| formula | symmetry | system | experiment | functional | remark | result |
|---|---|---|---|---|---|---|
| NiBiTe | P3m1 | - | - | hybrid DFT (HSE06) | - | density of states within about 0.2 eV of the Fermi energy 0.326 states/eV per atom; avg. Fermi velocity v_F 8.963 10⁵ m/s |
| CaRuAsF | No. 129 | (100) surface plane, 12.1 Å film | - | GAM | doubtful: it includes the strain energy of another functional's geometry | surface energy per unit area 1.01 J/m^2 |
| LaMnRuP2 (lanthanum manganese ruthenium phosphide) | No. 119 | - | - | PBEsol+DMFT | - | largest long-lived d-shell local moment in the paramagnetic state 0.529 Bohr magnetons; largest instantaneous d-electron local moment 1.999 Bohr magnetons |
| TaMoS4 (tantalum molybdenum sulfide) | No. 51 | sheet, 2 layers | - | rVV10 | - | density of states within about 0.2 eV of the Fermi energy 0.499 states/eV per atom |
| NiGe2 | Fm-3m | neutral Ge vacancy, 24-atom cell | - | PBEsol+DMFT | - | largest long-lived d-shell local moment in the paramagnetic state 0.029 Bohr magnetons; largest instantaneous d-electron local moment 0.992 Bohr magnetons |
| FeRh4ZnSnPb | No. 119 | - | - | optB88-vdW | - | density of states within about 0.4 eV of the Fermi energy 0.667 states/eV per atom; DOS spin polarization near E_F -52.74 %; highest spin moment of any atom 3.020 Bohr magnetons |
| MgV2O6 (magnesium vanadium oxide) | No. 12 | neutral native Mg interstitial, 27-atom cell | - | DD-r2SCANH | doubtful: the result may have an error that comes from the set-up or the analysis | highest spin moment of any atom 0.795 Bohr magnetons |
| ordered Sn0.0625Ge0.9375 | No. 111 | In-on-Ge substitution (site 1 of 6), 6.67% In | - | DFT (r2SCAN) | - | a-axis lattice constant 5.753 Å; length of lattice vector c 11.73 Å; ⟨d_NN⟩ (dopant site, 4-fold coordination) 2.637 Å; atomic volume change ΔΩ/Ω_0 2.930 % |
| VPd2Cu intermetallic | No. 123 | - | - | SevenNet-0 (machine-learned potential) | - | C44 58.20 GPa; isotropic Poisson ratio (VRH) 0.367; longitudinal wave velocity of the polycrystalline aggregate 4.494 km s⁻¹; polycrystalline transverse sound velocity 2.059 km s⁻¹; Θ_D (elastic) 286.5 K |
| TaNb4Se2S2 | No. 12 | neutral Se-site vacancy, 27-atom cell | - | r2SCAN+SOC | - | density of states within about 0.4 eV of the Fermi energy 0.544 states/eV per atom |
| hexagonal CrSi2 | - | W-on-Cr substitution, 1 in 9 | undoped CrSi2 (P6222): band gap 0.35 eV | HISS | - | calculated largest energy gap near the Fermi level 1.698 eV; calculated highest occupied to lowest unoccupied eigenvalue gap 1.698 eV |
| SrIrZnGa intermetallic | No. 160 | neutral Ir-site vacancy, 32-atom cell, from the pure elements | - | SevenNet-l3i5 (machine-learned potential) | - | defect formation enthalpy ΔH_f 1.13 eV |
| Nb3W2Mo4 | P-3m1 | (10-10) surface, 15.5 Å film | - | HISS | - | electron work function 3.94 eV |
| PrRuGe | P4/nmm | (100) surface, 4.2 Å film | - | PBEsol+SOC | - | surface energy per unit area 1.37 J/m^2 |
| Nb3ON2 | No. 123 | - | - | hybrid DFT (HSE06) | - | calculated VBM–CBM gap 0.00 eV |
| BaCa2P2 | P-3m1 | - | - | DFT (PBEsol) | - | V/N 29.8 Å³/atom |
| MnFe7 | P4/mmm | Cu substituting for Mn, 1 in 4 | - | DFT (PBEsol) | - | density of states within about 0.4 eV of the Fermi energy 1.063 states/eV per atom; DOS spin polarization near E_F 32.28 %; total spin magnetic moment of the cell 61.09 Bohr magnetons; highest spin moment of any atom 2.319 Bohr magnetons |
| ordered W0.4Mo0.6SSe | No. 8 | - | - | r2SCAN+D3(BJ) | doubtful | CBM effective mass 0.67 m_0 |
| KSrBi | P63/mmc | - | - | GAM | - | calculated VBM–CBM gap 0.58 eV |
| Zr4PtAg intermetallic | No. 123 | (101) surface plane, 9.5 Å film | - | PET-MAD-S 1.6 (machine-learned potential) | - | surface energy per unit area 1.98 J/m^2 |
| CsRbHOCl | No. 8 | (010) surface plane, 12.9 Å film | - | HSEsol | - | calculated lowest direct band-gap energy E_dir 3.498 eV |
| MgPd5Ga2 intermetallic | No. 139 | neutral Mg antisite on the Ga site, 32-atom cell | - | DFT (r2SCAN) | - | density of states within about 0.4 eV of the Fermi energy 0.266 states/eV per atom |
| Ca2Pd9Sb4 (calcium palladium antimonide) | No. 164 | - | - | DFT (r2SCAN) | - | a-axis lattice constant 4.507 Å; length of lattice vector c 16.29 Å |
| V5Re6Si (vanadium rhenium silicide) | No. 65 | - | - | DFT (r2SCAN) | - | V/N 13.7 Å³/atom |
| ZrTaN3 | Pnma | Ru substituting for Ta, 1 in 8 | - | DFT (PBEsol) | doubtful: the moment doesn't fit the electron count, so bands are partly filled on this k-mesh | total spin magnetic moment of the cell 0.590 Bohr magnetons; highest spin moment of any atom 0.226 Bohr magnetons |
| Ta8Pt intermetallic | No. 139 | - | - | DFT (PBEsol) | - | density of states within about 0.2 eV of the Fermi energy 0.709 states/eV per atom; G_H 82.27 GPa; Hill-averaged Young's modulus 219.7 GPa; C11 326.6 GPa; C12 174.2 GPa; C13 173.9 GPa |
| EuCu2Si2 (europium copper silicide) | No. 139 | (100) surface plane, 4.0 Å film | - | DFT (PBEsol) | - | average nearest-neighbor distance 2.453 Å; slab thickness between the outermost nuclei 2.162 Å; min. internuclear distance 2.329 Å |
| LaPd2Au intermetallic | No. 51 | - | - | MACE-MPA-0 (machine-learned potential) | - | formation energy -0.76 eV/atom |
| CaMg3 | P63/mmc | Sr substituting for Ca, 1 in 12 | - | DFT (r2SCAN) | - | a-axis lattice constant 6.879 Å; length of lattice vector c 5.297 Å; ⟨d_NN⟩ (dopant site, 12-fold coordination) 3.488 Å; atomic volume change ΔΩ/Ω_0 0.987 % |
| AgCd2GaSe4 | Cm | neutral Ag vacancy, 32-atom cell, from the pure elements | - | DFT (PBEsol) | - | defect formation enthalpy ΔH_f 0.69 eV |
| corundum-type Ti2O3 | No. 167 | - | - | MS0 | doubtful: the average over energy may be far from the value at the Fermi level itself, and can even change the other way | density of states within about 0.4 eV of the Fermi energy 0.432 states/eV per atom |
| Pt8Al2Si | P-1 | Ag substituting for Pt (10-fold site), 1 in 24 | - | mBEEF | - | density of states within about 0.4 eV of the Fermi energy 0.411 states/eV per atom |